Simulation summary

We ran MACE-MPA-0 (machine-learned potential) on Li4SiO4 (Cmcm) and found that its mean atomic volume is 9.5 Å³ per atom. We ran PBEsol on Hf3TiN4 (Pm-3m) (+3% biaxial strain in the (001) plane) and found that its mean atomic volume is 11.4 Å³ per atom. When AuSbSSe (Amm2) (pressure: 0.5 GPa) is calculated with CHGNet 0.3.0 (machine-learned potential), the mean atomic volume is 22.3 Å³ per atom. We ran LDA on BiVSe4 (Cm) and found that its mean atomic volume is 22.7 Å³ per atom. When WMoB4 (P-3m1) (+2.4% (0001) biaxial strain) is calculated with PBEsol, the mean atomic volume is 9.4 Å³ per atom. We ran PBEsol on Ru2CuNi (P2/m) (pressure: 5 GPa) and found that its mean atomic volume is 12.1 Å³ per atom. In the lab, SiO2 (P6222) shows a volume of 13.23 Å³/atom (diffraction). We ran AM05 on high quartz (SiO2) and found that its mean atomic volume is 13.8 Å³ per atom. As measured, VB2 (P6/mmm) has a volume of 7.82 Å³/atom (diffraction). When AlB2-type VB2 (P6/mmm) is calculated with PBEsol, the mean atomic volume is 7.7 Å³ per atom.